BaPbZr$_2$O$_6$ in #38 / PBEsol / harmonic mean of the directional hole effective masses 0.829 mₑ
Cd$_2$OTe in #156, at a pressure of 1 GPa / PBE / cell volume per atom 25 A^3/atom
NaInF$_4$ in #166 / PBE / calculated min. direct gap 3.866 eV
Sn7S2Se5 in C2/m / PET-MAD-S 1.6 (machine-learned potential) / G$_H$ 25.98 GPa / E$_{Hill}$ 66.59 GPa
ScAlO$_3$ (scandium aluminate) in #161 / MS2 / harmonic mean of the directional hole effective masses 1.084 mₑ
ordered Zr$_{0.5}$Ti$_{0.5}$O$_2$ in #119, biaxially strained by +2% in the (001) plane, cell otherwise fixed / PBE / average electron effective mass 0.80 mₑ
SiSn in P-6m2 / PBE / ΔE$_f$ 0.1 eV/atom
Fe3Ga in Fm-3m, on the lattice of Fe3Si / PBEsol / calculated band gap 0.0 eV
Sn$_3$Zn$_3$As$_4$ in #111 / PET-OMat-S (machine-learned potential) / cell volume per atom 26 A^3/atom
TiCr$_2$Ge$_6$ in #21, biaxially strained by -4.5% in the (001) plane, cell otherwise fixed / PBE / calculated band gap 0.0 eV
beta-gallium selenide in #194, at a pressure of 1 GPa / LDA / harmonic mean of the directional hole effective masses 0.184 mₑ [measured: GaSe (hexagonal, P63/mmc) at ambient pressure: hole mass = 0.2 m_e (along c)]
NbMo$_3$S$_8$ in #25, sheared by +1.5% between the [100] and [001] axes / r2SCAN+D3(BJ) / density of states within about 0.4 eV of the Fermi energy 0.223 states/eV per atom / total energy per atom referenced to zero strain 1.020 meV per atom / shear stress τ 1.211 GPa
ordered Ga$_{0.4}$Al$_{0.6}$Sb$_{0.4}$As$_{0.6}$ in #160 / PET-MAD-S 1.6 (machine-learned potential) / G$_H$ 34.92 GPa / E$_{Hill}$ 87.60 GPa / C$_{11}$ 110.2 GPa / C$_{12}$ 36.51 GPa / C$_{13}$ 29.57 GPa / C$_{33}$ 123.4 GPa
ordered Hf$_{0.25}$Ti$_{0.75}$O$_2$ in #12, biaxial ε$_∥$ = -2%, (100) plane / GFN1-xTB (tight binding) / cell volume per atom 9 A^3/atom
C1b MnPtSb / SevenNet-l3i5 (machine-learned potential) / G$_H$ 21.21 GPa / E$_{Hill}$ 59.72 GPa / C$_{11}$ 124.7 GPa / C$_{12}$ 99.55 GPa / C$_{44}$ 30.14 GPa / Hill-averaged Poisson ratio 0.408
HfCr$_2$N$_3$ in #139 / MACE-MPA-0 (machine-learned potential) / bulk elastic modulus 177 GPa
A-type yttria, biaxial ε$_∥$ = -0.5%, (0001) plane / PBEsol / harmonic mean of the directional hole effective masses 0.869 mₑ
Cu (copper) / AM05 / density of states within about 0.2 eV of the Fermi energy 0.285 states/eV per atom / mean magnitude of the group velocity on the Fermi surface 11.34 10⁵ m/s / C$_{11}$ 212.4 GPa / C$_{12}$ 152.4 GPa / C$_{44}$ 104.5 GPa [measured: C11 = 168 GPa (single crystal, 300 K), C12 = 121 GPa (fcc, single crystal, 298 K), C44 = 75.4 GPa (at room temperature, by averaging published measurements, on single crystals)]
ordered FeGe$_{1.5}$Si$_{0.5}$ in #42, sheared by +4.5% between the [001] and [010] axes / PBEsol / calculated band gap 0.0 eV
HfZr2S5Se in P3m1 / PBE / calculated band gap 0.3 eV
Ga$_3$P$_2$As in #156, at a pressure of 2 GPa / GW (G0W0 from PBE) / calculated band gap 1.8 eV
SrCoCrF$_7$ in #5 / r2SCAN / highest spin magnetic moment among all atomic sites 2.860 Bohr magnetons
HfAl in #187 / PBE / density ρ 8.679 g/cm^3 / mean NN distance 2.997 Å / lattice parameter along the a axis 3.063 Å / c-axis length 4.839 Å / average distance from the Hf site to its 12 nearest neighbors 3.030 Å [measured: HfAl (amorphous): density = 8.34 g/cm³ (mechanically alloyed powder, hot pressed to full density)]
FePd (iron palladium) in #166 / PBEsol / net spin moment 1.6 μ_B/atom [measured: Fe0.5Pd0.5 (alloy, Fm-3m): saturation moment per atom = 1.586 μB]